DFT results

When Ti2GeSi3(001) surface (No. 51) is calculated with DFT (r2SCAN) (remark: on (001), O next to Ge, H to Ge and Ti), the barrier to splitting gaseous H2O in r2SCAN is 0.87 eV, the barrier to splitting adsorbed H2O in r2SCAN is 1.12 eV and the transition-state energy for splitting H2O in r2SCAN is 0.87 eV.

When Fe2AlB2 MAB phase is calculated with DFT (r2SCAN), the formation energy is -0.31 eV/atom.

We ran DFT (r2SCAN) on Ca4HfC9 (Im-3m) and found that its magnetic moment is 0.00 μB/atom.

We ran r²SCAN+rVV10 on RaSr2Ge2Si2Se (No. 108) and found that its bulk modulus is 40 GPa.

We ran DFT (r2SCAN) on Rh2TiIn(110) surface (No. 139) and found that its work function is 3.92 eV.

When InAlCl4 (Pnma) is measured, the volume is 29.78 Å³/atom (298 K, diffraction). When InAlCl4 (No. 14) is calculated with DFT (r2SCAN), the volume is 29.8 Å³/atom.

We ran hybrid DFT (HSE06) on warwickite-type MgScO(BO3) and found that its computed band gap is 6.44 eV.

We ran DFT (r2SCAN) on Fe6GeAs (No. 187) and found that its magnetic moment is 1.98 μB/atom.

When Ti32CuC12N16 (No. 155) (NSP calculation) is calculated with DFT (r2SCAN), the density is 5.14 g/cm³, the cohesive energy is 6.75 eV/atom and the states at Fermi level is 0.289 per eV per atom.

When RaAgAuGeS4 (No. 4) is calculated with DFT (r2SCAN), the formation energy is -0.88 eV/atom.

We ran the study of adsorption in HSE06+D4 (starting from r²SCAN's structures) on the (001) face of aluminum tantalate (AlTaO4) (No. 12) (slab: large) and found that its adsorption energy of OH by HSE06+D4 is 1.71 eV.

When Y2BiScS6 (Ibca) is calculated with DFT (r2SCAN), the volume is 25.1 Å³/atom.

When hafnium dichloride (HfCl2) (No. 194) is calculated with r²SCAN+D4, the barrier to sliding is 0.88 meV/Å² and the barrier to sliding, at the harder gap if there are two is 0.88 meV/Å².

We ran DFT (r2SCAN) on MgAl2O4 (P3m1) and found that its magnetic moment is 0.00 μB/atom.

When Rb3Zn4GaF12 (No. 107) is calculated with r²SCAN+rVV10, the density is 5.00 g/cm³, the energy above competing phases is 56 meV/atom and the cohesive energy is 3.84 eV/atom.

When AgAu2Al3O6(100) surface (No. 12) is calculated with DFT (r2SCAN), the surface energy is 0.96 J/m2.

We ran RPBE on W8ReAl2Si6(001) surface (No. 107) and found that its adsorption energy of H by RPBE is -0.61 eV.

When BaSc3O5 (Cmcm) is calculated with DFT (r2SCAN), the volume is 13.0 Å³/atom.

Experimentally, AgI (P63mc) has a shear modulus of 4.4 GPa (β) and a Young's modulus of 12 GPa (β). We ran r²SCAN+rVV10 on beta-silver iodide and found that its shear modulus is 4 GPa and its Young's modulus is 11 GPa.

We ran DFT (r2SCAN) on BaSc3GeN2 (No. 139) and found that its volume is 19.0 Å³/atom.

When BaCu4O4 (No. 125) is calculated with DFT (r2SCAN) (remark: the magnetic order is undecided), the magnetic moment is 0.22 μB/atom.

When the (001) face of titanium diantimonide (TiSb2) (No. 12) is calculated with DFT (PBEsol), the surface energy is 0.31 J/m2.

When KLaTe2 (R-3m) is calculated with DFT (r2SCAN), the density is 4.58 g/cm³ and the cohesive energy is 4.10 eV/atom.

We ran r²SCAN, against HSE06's band edges on the H_i defect in Cu3Hg2Al3Te8 (No. 81) and found that its defect's donor level, below the conduction-band bottom is 0.81 eV, its defect's acceptor level, above the valence-band top is 0.59 eV, its defect's deepest level, from the nearer band edge is 0.59 eV and its formation energy of interstitial H⁺ at the valence-band top is 1.22 eV.

When RbGeCl3 (Pna21) is calculated with r²SCAN+rVV10, the binding energy of a hydrogen-like acceptor is 145.58 meV, the orbital radius of a hydrogen-like acceptor is 7.0 Å, the binding energy of a hydrogen-like donor is 228.78 meV, the orbital radius of a hydrogen-like donor is 4.5 Å and the static permittivity that screens a point charge is 7.8.

When Rh3InBi2 (P6/mmm) is calculated with r²SCAN+rVV10, the magnetic moment is 0.00 μB/atom.

When Li4MoO5 (No. 15) is calculated with r²SCAN+U, the magnetic moment is 0.00 μB/atom.

When CsTi28B32O8N8 (No. 156) is calculated with r²SCAN+rVV10, the density is 4.38 g/cm³, the energy above competing phases is 58 meV/atom, the cohesive energy is 6.83 eV/atom and the states at Fermi level is 0.28 per eV per atom.

When Cd6Si2As5Cl5 (No. 5) is calculated with r²SCAN+rVV10, the density is 4.74 g/cm³, the energy above competing phases is 30 meV/atom and the cohesive energy is 2.86 eV/atom.

We ran r²SCAN+U on orthorhombic perovskite samarium nickelate (remark: 4f moments left out) and found that its largest atomic moment is 1.44 μB, its magnetisation is 0.21 T and its lead of parallel spins over the best other order is 34 meV per magnetic atom.

We ran DFT (r2SCAN) on CsPd4As2 (R-3m) and found that its volume is 21.9 Å³/atom.

We ran DFT (r2SCAN) on TiV4W8Hg2 (No. 11) (remark: the magnetic order is undecided) and found that its magnetic moment is 0.00 μB/atom.